First-principles data

Formula; Space group; System; Theory; Calculated band gap [eV]; observed
Zn₃Hg₃Cd₂S₈; P3m1; -; PW91; 0.25; -
ordered Ge₀.₅Si₀.₅O₂; Ima2; -; HSE06@PBE; 6.14; -
TlScTe₂; I4/mcm; -; PBE0; 2.27; -
monoclinic Li2ZrO3; C2/c; -; HSE06; 5.55; smallest direct gap = 5.5 eV (powder, UV-vis diffuse reflectance)
nantokite (CuCl); -; -; B3LYP; 2.83; band gap = 3.39 eV (2 K)
ordered Sn₁.₅Ge₁.₅N₄; R3̄m; -; HSE06; 2.11; -
Ti₂CaBaO₆; P4/mmm; same cell size and shape as SrCaTi₂O₆; LDA; 1.82; -
In5GaAsP2Sb3; Pm; -; r²SCAN; 0.00; -
cubic TiSrO₃; Pm3̄m; -; rSCAN; 2.29; band gap = 3.3 eV (perovskite)
Ni₄FeLa; P6̄m2; (0001)-plane biaxial strain: +2.25%, cell clamped out of plane; PBEsol; 0.00; -
Al₄PAs₂Sb; R3m; -; GW (G0W0@PBEsol); 1.08; -
Bi₂Te₃; -; free-standing 2D crystal, strained +1% along both in-plane axes; HSE03; 1.22; -